| Crystal | Symmetry | Case | Functional | Remark | Result | lab value |
|---|---|---|---|---|---|---|
| Pb2SSe | R-3m | - | HSE | - | theoretical minimum direct band gap 0.700 eV | PbS0.5Se0.5 (alloy, Fm-3m): band gap 0.33 eV (300 K) |
| ordered In0.5Al0.5P0.75As0.25 | No. 25 | neutral phosphorus vacancy (site 2 of 2), cell size N_atoms = 32 | GGA-PBE | - | theoretical energy gap between occupied and unoccupied states 0.000 eV | - |
| ordered In0.5Al0.5P0.5As0.5 | No. 31 | - | GGA-PBEsol | - | theoretical band gap 0.85 eV | - |
| AuCu3-type LaPd3 (111) surface | - | 7.2 Å thick film | GGA-PBEsol | - | work function φ 3.71 eV | - |
| TiVSi4 | P21/m | Zn substituting for Si (site 3 of 4), 12.5% Zn | GGA-PBEsol | - | near-Fermi-level density of states (DOS, window half-width ≈ 0.4 eV) 0.365 states/eV per atom | - |
| ordered BeI0.5Br1.5 | No. 8 | - | PBE+D3(BJ) | - | formation energy from the elements -1.08 eV/atom | - |
| ordered Ta0.5Nb0.5N | No. 44 | neutral tantalum vacancy, 32-site supercell, all Δμ = 0 relative to the elemental phases | MACE-MPA-0 (machine-learned potential) | - | energy of formation 2.17 eV | - |
| CdCl2-type cobalt(II) chloride | No. 166 | - | DFT-LDA | - | largest local spin magnetic moment μ_spin 2.486 μB | ordered moment 3.1 μB (rhombohedral, for Co, neutron diffraction) |
| CuO | P42/mmc | (101) surface, 10.1 Å film | GGA-PBEsol | - | surface energy 0.75 J m⁻² | - |
| WMo2Si6 | No. 21 | neutral tungsten-on-molybdenum antisite defect, 36-site supercell, all Δμ = 0 relative to the elemental phases | PET-OMat-S (machine-learned potential) | - | energy of formation 0.56 eV | - |
| L10 PtZn (110) surface | No. 123 | 14.2 Å thick film | GGA-PBE | - | near-Fermi-level density of states (DOS, window half-width ≈ 0.2 eV) 0.302 states/eV per atom | - |
| SrCaTiSnO6 | No. 47 | - | MACE-MPA-0 (machine-learned potential) | doubtful: the cell and its end members may not have kept one structure | alloy formation enthalpy from the P4/mmm parent compounds Sr2TiSnO6 and Ca2TiSnO6 -0.852 meV/atom | - |
| B20 manganese monosilicide (001) surface | No. 198 | 8.9 Å thick film | DFT-LDA | doubtful: it includes the strain energy of another functional's geometry | surface energy 2.85 J m⁻² | - |
| FeRu (001) surface | No. 227 | 5.5 Å thick film | r2SCAN+rVV10 | not the ground state | magnetization M 1.70 μ_B/atom | - |
| Sb3GaSe4Te2 | - | 2D sheet | GGA-PBE | - | lattice constant a 4.123 Å; b 6.667 Å; separation of the outermost nuclei along the surface normal 8.118 Å | - |
| tetragonal SrTiO3 | I4/mcm | (100) surface, 11.0 Å film | r²SCAN | - | E_vac − E_VBM 6.51 eV | SrTiO3 (cubic perovskite, Pm-3m): ionisation energy 7.5 eV ((001) face, photoelectron spectroscopy) |